Computed values

We ran r2SCAN on rhombohedral Ti3MoRe intermetallic (R3m, no. 160) and found that its density is 8.94 g/cm³, its energy above competing phases is -27 meV/atom, its cohesive energy is 5.71 eV/atom and its states at Fermi level is 0.99 per eV per atom.
When monoclinic silver chromium titanium sulfide AgCrTiS4 (P2/m, no. 10) is calculated with r2SCAN+rVV10, the volume is 18.7 Å³/atom.
When orthorhombic potassium sodium lutetium fluoride KNaLuF5 (C2221, no. 20) is calculated with r2SCAN+rVV10, the density is 4.76 g/cm³ and the cohesive energy is 5.12 eV/atom.
We ran r2SCAN on monoclinic gallium oxide (Cc, no. 9) and found that its static dielectric constant is 13.5. When Ga2O3 (β, monoclinic, C2/m) is measured, the static permittivity is 10.
We ran isotropic Eliashberg theory in PBEsol on La2IrIn8 (P4/mmm) and found that its superconducting temperature by isotropic Eliashberg theory is 0.0 K.
We ran HSE06 on KHgAs (P63/mmc) and found that its band gap by HSE06 is 0.00 eV. Experimentally, it has a band gap of 0.14 eV (single crystal, thermal activation fit of resistivity).
We ran r2SCAN on K2NaB3O6 (C2/c) and found that its density is 2.44 g/cm³ and its cohesive energy is 5.64 eV/atom.
We ran r2SCAN on cubic Li2ZnGa intermetallic (F-43m, no. 216) and found that its volume is 14.2 Å³/atom.
When trigonal zinc lead arsenide Zn2PbAs2 (P-3m1, no. 164) is calculated with r2SCAN, the formation energy is -0.20 eV/atom.
When A15 Mo3Ga is calculated with r2SCAN, the volume is 15.1 Å³/atom. In experiments on it, the volume is 15.06 Å³/atom (40 K, diffraction).
We ran HSE06 on alpha-mercuric chromate and found that its calculated least direct gap is 2.77 eV.
When GeCl2 (Pnma) is calculated with r2SCAN (remark: without LO-TO splitting), the highest zone-center phonon is 326 cm-1.
We ran HSE06 on tetragonal YbB2S4 (I422, no. 97) and found that its calculated least direct gap is 1.98 eV.
We ran r2SCAN on monoclinic BaMg2(PO4)2 (P21/c, no. 14) and found that its formation energy is -2.94 eV/atom.
When hexagonal lithium barium phosphide LiBaP (P-6m2, no. 187) is calculated with r2SCAN+rVV10, the lowest optical vibration at Γ is 118 cm⁻¹, the highest vibration at Γ, with the longitudinal shift is 420 cm⁻¹ and the mean frequency of the polar vibrations is 130 cm⁻¹.
When 12R-K2LiAlF6 is calculated with r2SCAN+rVV10, the magnetic moment is 0.00 μB/atom.